First-principles data

LAK predicts that ordered Ga₀.₂₅Al₀.₇₅Sb (No. 156) has a theoretical widest gap near the Fermi level of 0.992 eV and a theoretical gap between filled and empty levels of 0.992 eV.
N12-SX gives gunningite (H₂ZnSO₅) a theoretical widest gap near the Fermi level of 6.835 eV and a theoretical gap between filled and empty levels of 6.835 eV.
HSE gives a neutral V(Ba) center in Gd₂BaO₄ (No. 227) (28 atoms per supercell) a theoretical widest gap near the Fermi level of 3.744 eV, a theoretical gap between filled and empty levels of 0.679 eV, a net spin moment of the cell of 54 μB and a largest spin moment on one atom of 6.841 μB.
DSH predicts that AgRbCsSb (No. 11) has a theoretical widest gap near the Fermi level of 2.136 eV and a theoretical gap between filled and empty levels of 2.136 eV.
PBE0 gives a Ge(Si) center in high-pressure clinoenstatite (MgSiO₃) (sublattice concentration 1/12) a theoretical widest gap near the Fermi level of 7.057 eV and a theoretical gap between filled and empty levels of 7.057 eV. Measurements on undoped MgSiO3 (enstatite, Pbca) find a band gap of 8.8 eV (300 K, normal-incidence specular reflectance).
HSE gives a neutral native vanadium interstitial in VNbTa₂O₁₀ (No. 38) (28 atoms per supercell) a theoretical widest gap near the Fermi level of 2.576 eV, a theoretical gap between filled and empty levels of 2.576 eV and a net spin moment of the cell of 5 μB.
DD-PBE0 gives a C(O) center (site 2 of 4) in Ga₄CaO₇ (No. 15) (x_C = 7.14%) a theoretical widest gap near the Fermi level of 4.791 eV, a theoretical gap between filled and empty levels of 4.791 eV, a net spin moment of the cell of 2 μB and a largest spin moment on one atom of 0.838 μB.
DD-r2SCANH predicts that a Zr(Sc) center in ScRbFr₂F₆ (No. 225) (sublattice concentration 1/4) has a theoretical widest gap near the Fermi level of 8.356 eV, a theoretical gap between filled and empty levels of 2.708 eV, a net spin moment of the cell of 1 μB and a largest spin moment on one atom of 0.774 μB.
HSE predicts that In substituting for Si (site 3 of 4) in 8H-SiC (P63mc) (3.12% In) has a theoretical widest gap near the Fermi level of 1.809 eV and a theoretical gap between filled and empty levels of 0.000 eV. Experimentally, undoped SiC (8H, P63mc) has a band gap of 2.86 eV (indirect, exciton gap).
CAM-B3LYP gives a S(O) center in BiRaO₂I (No. 15) (sublattice concentration 1/12) (remark: doubtful: the cell isn't fully relaxed) a theoretical widest gap near the Fermi level of 6.514 eV and a theoretical gap between filled and empty levels of 6.514 eV.
GGA-PBEsol predicts that Ga₅InPAs₅ (No. 6) has a theoretical widest gap near the Fermi level of 0.382 eV and a theoretical gap between filled and empty levels of 0.382 eV.
PBE0-1/3 predicts that Hg₃SSe₂ (No. 8) has a theoretical widest gap near the Fermi level of 1.170 eV and a theoretical gap between filled and empty levels of 1.170 eV.
GGA-PBEsol gives a S(P) center (site 5 of 7) in GaIn₇P₇As (No. 6) (sublattice concentration 1/14) a theoretical widest gap near the Fermi level of 0.413 eV and a theoretical gap between filled and empty levels of 0.000 eV.
HSE predicts that a neutral V(La) center in GaLaSe₂ (No. 5) (32 atoms per supercell) has a theoretical widest gap near the Fermi level of 0.647 eV and a theoretical gap between filled and empty levels of 0.000 eV.
optB88-vdW predicts that Sc substituting for Zn in ilmenite-type ZnSnO3 (R-3) (1 in 8) has a theoretical widest gap near the Fermi level of 1.662 eV and a theoretical gap between filled and empty levels of 0.000 eV. When undoped ZnSnO3 (R-3) is measured, the optical gap is 3.7 eV (at an unstated temperature, by optical absorption).
LDA gives α-PbO2-type MnF₂ a theoretical widest gap near the Fermi level of 2.052 eV and a theoretical gap between filled and empty levels of 2.052 eV. As measured, MnF2 (rutile, P42/mnm) has a band gap of 9.0 eV.
HSE gives wurtz-kesterite SnCoLi₂S₄ a theoretical widest gap near the Fermi level of 3.021 eV, a theoretical gap between filled and empty levels of 3.021 eV and a largest spin moment on one atom of 2.592 μB. When it is measured, the band gap is 2.42 eV (monoclinic).
HSE predicts that Se substituting for O in ZrSiO4 (I41/amd) (1 in 32) has a theoretical widest gap near the Fermi level of 4.471 eV and a theoretical gap between filled and empty levels of 4.471 eV. Experimentally, undoped ZrSiO4 (I41/amd) has a band gap of 7.1 eV (estimate from synchrotron-excited luminescence spectra).
HSE predicts that a Cd(Al) center in Al₂Ru (No. 139) (sublattice concentration 1/32) has a theoretical widest gap near the Fermi level of 0.236 eV and a theoretical gap between filled and empty levels of 0.000 eV. When undoped Al2Ru (Fddd) is measured, the band gap is 0.3 eV (polycrystal, 95% dense, Arrhenius fit of resistivity above 500 K).
HSE predicts that a neutral As-on-B antisite (site 1 of 2) in In2B2PAs3 (Cm) (32-atom cell) has a theoretical widest gap near the Fermi level of 0.324 eV and a theoretical gap between filled and empty levels of 0.324 eV.
r2SCAN+rVV10 predicts that Hf substituting for Ta in KGeTaS5 (P-1) (1 in 6) has a theoretical widest gap near the Fermi level of 1.434 eV and a theoretical gap between filled and empty levels of 0.000 eV.
LAK predicts that a neutral Zn interstitial in Zn2SnSe4 (P-42m) (28-atom cell) has a theoretical widest gap near the Fermi level of 0.641 eV and a theoretical gap between filled and empty levels of 0.000 eV.
HSE predicts that a Cr(V) center (next to 3 S and 3 Se) in Pt₂V₂S₃Se₅ (No. 1) (sublattice concentration 1/4) has a theoretical widest gap near the Fermi level of 0.413 eV, a theoretical gap between filled and empty levels of 0.413 eV, a net spin moment of the cell of 5 μB and a largest spin moment on one atom of 2.931 μB.
HSE predicts that a Cl(O) center in IrSr₄O₆ (No. 167) (x_Cl = 4.17%) has a theoretical widest gap near the Fermi level of 1.918 eV, a theoretical gap between filled and empty levels of 1.399 eV, a net spin moment of the cell of 3 μB and a largest spin moment on one atom of 0.581 μB.